Pt5Ni (P4/mmm, #123) by GGA-PBEsol (remark: without LO-TO splitting) -> top zone-centre optical mode 247 cm^-1
MgHgO2 (R-3m) by HSE (remark: without LO-TO splitting) -> top zone-centre optical mode 699 cm^-1
Ga2MoWO8F2 (P-4m2, #115) by HSE (remark: without LO-TO splitting) -> top zone-centre optical mode 1050 cm^-1
SnWMoS6 (Cm), -1% uniaxial strain along [010] by MACE-MPA-0+D3(BJ) (machine-learned potential) (remark: without LO-TO splitting) -> top zone-centre optical mode 409 cm^-1
BaCa3Ge8 (R32, #155) by N12 (remark: without LO-TO splitting) -> top zone-centre optical mode 249 cm^-1
YLuInO2 (I4mm) by r²SCAN (remark: without LO-TO splitting) -> top zone-centre optical mode 574 cm^-1
Si4GeSn3 (Pmm2, #25), -0.8% biaxial strain in the (010) plane by r²SCAN (remark: without LO-TO splitting) -> top zone-centre optical mode 431 cm^-1
chalcopyrite copper indium diselenide (I-42d, #122), +2.4% biaxial strain in the (110) plane, other dimensions held by GGA-PBEsol (remark: without LO-TO splitting) -> top zone-centre optical mode 194 cm^-1; vs lab value: unstrained CuInSe2 (I-42d): highest zone-centre phonon 212 cm⁻¹ (unpolarised far-infrared reflectivity)
Mg3Y2La (P4/mmm) by HSE (remark: without LO-TO splitting) -> top zone-centre optical mode 217 cm^-1
AuCdAlTe3 (Cm, #8) by r²SCAN (remark: without LO-TO splitting) -> top zone-centre optical mode 322 cm^-1
Ga2AlBP4 (Amm2, #38) by r²SCAN (remark: without LO-TO splitting) -> top zone-centre optical mode 611 cm^-1
Fe2SnGe (Fm-3m) by SevenNet-0 (machine-learned potential) (remark: without LO-TO splitting) -> top zone-centre optical mode 173 cm^-1
AgCoSe2 (I-42d, #122) by MACE-MPA-0 (machine-learned potential) (remark: without LO-TO splitting) -> top zone-centre optical mode 234 cm^-1
CuIn4AlSe8 (P-42m, #111) by GGA-PBEsol (remark: without LO-TO splitting) -> top zone-centre optical mode 358 cm^-1
ZrTaSeTe3 (P3m1, #156) by rVV10 (remark: without LO-TO splitting) -> top zone-centre optical mode 238 cm^-1
GeSi7 (Pmm2, #25) by PET-OMAD-S (machine-learned potential) (remark: without LO-TO splitting) -> top zone-centre optical mode 498 cm^-1